{"formula": "hexagonal MoN", "sg": "P6₃/mmc", "case": "+1.6% strain applied along the [0001] axis", "xc": "DFT (PBEsol)", "atomic volume [Å³ per atom]": 9.9, "expt.": "unstrained MoN (P63mc): volume = 10.01 Å³/atom (diffraction)"}
{"formula": "orthorhombic IrMoO₄", "sg": "Cmmm", "xc": "PET-OMat-S (machine-learned potential)", "remark": "not the ground state", "atomic volume [Å³ per atom]": 11.4}
{"formula": "PbSnSTe", "sg": "P4/mmm", "case": "at 1 GPa", "xc": "revTPSS", "atomic volume [Å³ per atom]": 29.0}
{"formula": "orthorhombic TiPd₄AlI₂", "sg": "Imm2", "case": "biaxially strained by +2.4% in the (001) plane", "xc": "PBE+D3(BJ)", "atomic volume [Å³ per atom]": 20.3}
{"formula": "trigonal ZrSi₇C₈", "sg": "P3m1", "xc": "PET-MAD-S 1.6 (machine-learned potential)", "atomic volume [Å³ per atom]": 11.1}
{"formula": "Hf3ZrN2", "sg": "Amm2", "case": "-1.2% uniaxial strain along [001]", "xc": "PET-MAD-S 1.6 (machine-learned potential)", "atomic volume [Å³ per atom]": 15.4}
{"formula": "Mg4CdO5", "sg": "R-3m", "xc": "MACE-MPA-0 (machine-learned potential)", "atomic volume [Å³ per atom]": 10.4}
{"formula": "Mn3RhN", "sg": "Pm-3m", "case": "at 12 GPa", "xc": "DFT-LDA", "atomic volume [Å³ per atom]": 9.6}
{"formula": "trigonal HfTaMoC₃", "sg": "P3̄m1", "case": "P3̄m1 atomic arrangement with 0% mixed pairs", "xc": "DFT (PBEsol)", "atomic volume [Å³ per atom]": 11.1}
{"formula": "orthorhombic IrRu₃", "sg": "Cmmm", "case": "pressurized to 4 GPa", "xc": "DFT (PBEsol)", "atomic volume [Å³ per atom]": 13.9}
{"formula": "trigonal BaGaGeH", "sg": "P3m1", "case": "biaxially strained by +3% in the (112̄0) plane", "xc": "DFT (r2SCAN)", "atomic volume [Å³ per atom]": 22.5}
{"formula": "Li2Ni3Ga", "sg": "R-3m", "case": "+1% biaxial strain in the (10-10) plane", "xc": "PET-OMat-S (machine-learned potential)", "atomic volume [Å³ per atom]": 13.3}
{"formula": "triclinic InGaAl₂Sb₄", "sg": "P1", "case": "P1 atomic arrangement with 58% mixed pairs", "xc": "PET-OMat-S (machine-learned potential)", "atomic volume [Å³ per atom]": 31.6}
{"formula": "cubic KLaHfTiO₆", "sg": "F4̄3m", "case": "pressurized to 6 GPa", "xc": "DFT (r2SCAN)", "atomic volume [Å³ per atom]": 12.4}
{"formula": "hexagonal Nb₄InC₃", "sg": "P6₃/mmc", "case": "-0.8% strain applied along the [0001] axis", "xc": "SevenNet-l3i5 (machine-learned potential)", "atomic volume [Å³ per atom]": 13.6}
{"formula": "In3AlN4", "sg": "Pm", "case": "-0.75% biaxial strain in the (100) plane", "xc": "PET-OMat-S (machine-learned potential)", "atomic volume [Å³ per atom]": 14.4}
{"formula": "orthorhombic NiCu₇", "sg": "Cmmm", "case": "pressurized to 8 GPa", "xc": "MACE-MPA-0 (machine-learned potential)", "atomic volume [Å³ per atom]": 11.3}
{"formula": "rhombohedral CaTlScN₂", "sg": "R3m", "xc": "PET-MAD-S 1.6 (machine-learned potential)", "atomic volume [Å³ per atom]": 16.0}
{"formula": "LaIrGe3", "sg": "I4mm", "xc": "DFT (r2SCAN)", "atomic volume [Å³ per atom]": 20.0}
{"formula": "tetragonal SrCoF₄", "sg": "I4/mcm", "xc": "PBE+U", "atomic volume [Å³ per atom]": 14.9}
{"formula": "cubic TaMo₃", "sg": "Pm3̄n", "xc": "DFT (PBEsol)", "atomic volume [Å³ per atom]": 16.2}
{"formula": "CO2", "sg": "P3221", "xc": "DFT (PBEsol)", "atomic volume [Å³ per atom]": 7.1, "expt.": "CO2 (Pa-3): volume = 14.82 Å³/atom (150 K, diffraction)"}
{"formula": "orthorhombic ordered AlP₀.₅As₀.₅", "sg": "Ima2", "xc": "DFT (PBEsol)", "atomic volume [Å³ per atom]": 21.7}
{"formula": "trigonal Ga₂BAs₃", "sg": "P3m1", "case": "biaxially strained by +1.2% in the (101̄0) plane", "xc": "DFT (PBE)", "atomic volume [Å³ per atom]": 20.9}
{"formula": "tetragonal MgFeCo₄O₈", "sg": "I4̄m2", "xc": "PBE+U", "atomic volume [Å³ per atom]": 9.8}
{"formula": "IrRh", "sg": "P4/mmm", "case": "-0.75% biaxial strain in the (001) plane", "xc": "PET-OMAD-S (machine-learned potential)", "atomic volume [Å³ per atom]": 13.6}
{"formula": "Cd2ZnSe3", "sg": "P3m1", "case": "+1.5% biaxial strain in the (11-20) plane", "xc": "Stillinger-Weber (force field)", "atomic volume [Å³ per atom]": 26.4}
{"formula": "monoclinic Nb₂O₅", "sg": "P2/m", "xc": "DFT (PBE)", "atomic volume [Å³ per atom]": 14.2, "expt.": "Nb2O5 (C2/c): volume = 11.91 Å³/atom (diffraction)"}
{"formula": "zinc-blende AlP", "sg": "F-43m", "xc": "GFN1-xTB (tight binding)", "atomic volume [Å³ per atom]": 21.5}
{"formula": "trigonal PbSi₇C₈", "sg": "P3m1", "case": "pressurized to 10 GPa", "xc": "GFN1-xTB (tight binding)", "atomic volume [Å³ per atom]": 11.4}
{"formula": "trigonal InGaAl₂O₆", "sg": "P3̄m1", "xc": "DFT (PBEsol)", "atomic volume [Å³ per atom]": 10.3}
{"formula": "tetragonal ordered Cs₀.₅Na₀.₅F", "sg": "P4/mmm", "xc": "PBE+D3", "atomic volume [Å³ per atom]": 22.4}